Computed values

orthorhombic CuTi2SbP2 (space group Pmm2, #25) by r²SCAN+SOC → volume per atom 16.1 Å³/atom
rhombohedral ordered MgSe0.25Te0.75 (space group R3m, #160) by PBEsol+D3 → volume per atom 31.2 Å³/atom
beta-Ga2Se3 (space group Cc), +0.8% biaxial strain in the (001) plane by r²SCAN → volume per atom 25.5 Å³/atom; vs measured: unstrained Ga2Se3 (Cc): volume = 24.56 Å³/atom (diffraction)
RuCuZn2 (space group Fm-3m) by PBEsol → volume per atom 12.7 Å³/atom
tetragonal ordered Zr2.5Ti0.5Sn (space group I4/mmm, #139) by TM → volume per atom 21.2 Å³/atom
tetragonal Mg2Zr2Hg (space group I4/mmm, #139) by PBEsol → volume per atom 21.3 Å³/atom
orthorhombic CaAuAs (space group Amm2, #38) by TM → volume per atom 22.2 Å³/atom
orthorhombic TiAl2 (space group Cmmm, #65) by rMS-RPBEl → volume per atom 16.0 Å³/atom; vs measured: volume = 16.09 Å³/atom (diffraction)
rhombohedral HgHfF6 (space group R-3, #148) by PBEsol (remark: doubtful) → volume per atom 18.5 Å³/atom
CoI3 (space group R-3), at 6 GPa by vdW-DF-cx → volume per atom 25.5 Å³/atom
tetragonal MnRh2Al3 (space group P4/mmm, #123) by r²SCAN → volume per atom 13.4 Å³/atom
antimonselite (antimony selenide) by r²SCAN+D3(BJ) → volume per atom 27.7 Å³/atom; vs measured: volume = 26.92 Å³/atom (diffraction)
orthorhombic Cr4N (space group Cmmm, #65), 7.5 GPa by MACE-MPA-0 (machine-learned potential) → volume per atom 10.1 Å³/atom
orthorhombic indium tantalate (space group Cmmm, #65) by HISS → volume per atom 12.1 Å³/atom; vs measured: InTaO4 (P2/c): volume = 11.98 Å³/atom (diffraction)
rhombohedral In3Al4As7 (space group R3m, #160) by HISS+SOC → volume per atom 24.8 Å³/atom
tetragonal MgTiGa2 (space group P4/mmm, #123) by HSE06 → volume per atom 16.2 Å³/atom
rhombohedral Sc2S2Se (space group R-3m, #166) by PET-OMat-S+D3(BJ) (machine-learned potential) → volume per atom 21.7 Å³/atom
AlB2-type niobium diboride, (10-10) in-plane biaxial strain of +0.8% by PBEsol+SOC → volume per atom 9.2 Å³/atom
trigonal RuIrNiAl3 (space group P3m1, #156) by r²SCAN → volume per atom 12.8 Å³/atom
monoclinic Sr6Ag3AlSn2 (space group C2, #5), under uniaxial strain of -1% in the [001] direction by HSE06 → volume per atom 33.5 Å³/atom
MgZnGa4O8 (space group F-43m) by GFN1-xTB (tight binding) → volume per atom 11.3 Å³/atom
cristobalite-type germanium dioxide (space group P4_12_12, #92), under uniaxial strain of +2.25% in the [100] direction by r²SCAN → volume per atom 15.0 Å³/atom; vs measured: unstrained GeO2 (P42/mnm): volume = 9.20 Å³/atom (diffraction)
rhombohedral AgNa2BiBr6 (space group R3, #146) by r²SCAN+D3(BJ)-ATM → volume per atom 30.1 Å³/atom
SnGeSSe (space group Pmmn), at 0.5 GPa by PBEsol → volume per atom 22.4 Å³/atom
HgSc4As4Se (space group R3m) by PBEsol → volume per atom 27.8 Å³/atom
CoSbS (space group Pca21) by PBEsol → volume per atom 16.0 Å³/atom; vs measured: CoSbS (Pmn21): volume = 17.15 Å³/atom (diffraction)
trigonal GaAl3N2Sb2 (space group P3m1, #156) by PBEsol (remark: doubtful: it relaxed to a cell whose proportions differ from the given one's by over 8%) → volume per atom 17.2 Å³/atom
tetragonal AgAuCdGeTe4 (space group I-4, #82) by r²SCAN → volume per atom 32.0 Å³/atom
rhombohedral Cd3ZnSTe3 (space group R3m, #160) by r²SCAN+D3(BJ) → volume per atom 30.4 Å³/atom
monoclinic MgCdZnTeSe2 (space group Pm, #6) by PET-OMat-S (machine-learned potential) → volume per atom 28.9 Å³/atom
tetragonal CaMg6Y (space group P4/mmm, #123) by SCAN+rVV10 → volume per atom 25.8 Å³/atom
tetragonal W3Si4 (space group I4/mmm, #139) by r²SCAN → volume per atom 13.7 Å³/atom